[DFT (PBE)] MgAu₃ (space group P6₃/mmc, #194): lowest zone-center optical phonon frequency (negative if imaginary) = 52.77 cm^-1
[B3LYP] hafnium orthosilicate (space group Cmmm, #65): computed electronic band gap = 3.92 eV [measured: HfSiO4 (amorphous): band gap 6.0 eV]
[DFT (PBEsol)] Hf2TiCN2 (space group I4mm), -0.5% biaxial strain in the (001) plane: unit-cell edge length a = 3.138 Å, c-axis lattice parameter = 13.35 Å, ρ = 11.24 g/cm³, average nearest-neighbor distance = 2.172 Å, shortest Hf–neighbor distance in the first coordination shell = 2.176 Å, first-shell Hf bond distance (max.) = 2.355 Å
[DFT (PBE)] CaAg₄Cd₂Sn (space group R3̄m, #166): volume = 21.8 A^3/atom
[DFT (PBEsol)] Zr₃SiO₈ (space group P4̄3m, #215), ε_[110] = +1.2%, uniaxial: CBM effective mass = 2.71 m0
[SevenNet-0 (machine-learned potential)] Cd₃In₂GeO₈ (space group Cm, #8), under biaxial strain of +1.5% in the (001) plane: energy difference ΔE with respect to the unstrained lattice = 2.469 meV atom⁻¹, mean in-plane normal stress in the tension-positive convention = 1.556 GPa
[DFT-LDA] alpha-bismuth fluoride, relaxed from Fm-3m: formation energy = -2.33 eV atom⁻¹ [measured: formation enthalpy -910.4 kJ/mol (cubic, 298 K)]
[DFT (PBE)] TiFeH2 (space group Cmmm), -0.8% biaxial strain in the (001) plane: volume = 7.4 A^3/atom [measured: unstrained TiFeH2 (P2/m): volume 7.78 Å³/atom (diffraction)]
[r2SCAN meta-GGA] anatase-type stannic oxide: volume = 13.7 A^3/atom [measured: SnO2 (P42/mnm): volume 11.92 Å³/atom (diffraction)]
[r2SCAN meta-GGA] ordered Sn₀.₂₅Si₀.₇₅O₂ (space group C2, #5): computed electronic band gap = 4.16 eV
[PET-MAD-S 1.6 (machine-learned potential)] W₃Ti₂ (space group C2/m, #12): formation energy = -0.11 eV atom⁻¹
[DFT (PBEsol)] FePdCo₂ (space group I4/mmm, #139), ε_biax = +2.4% in the (001) plane, all other strains zero: density of states within about 0.2 eV of the Fermi energy = 1.024 states/eV per atom, ⟨vF⟩ = 3.149 10⁵ m/s, electron spin polarization in an energy window around EF = -71.31 %, largest local spin magnetic moment μ_spin = 2.833 μ_B, energy difference ΔE with respect to the unstrained lattice = 18.50 meV atom⁻¹, mean in-plane normal stress in the tension-positive convention = 9.834 GPa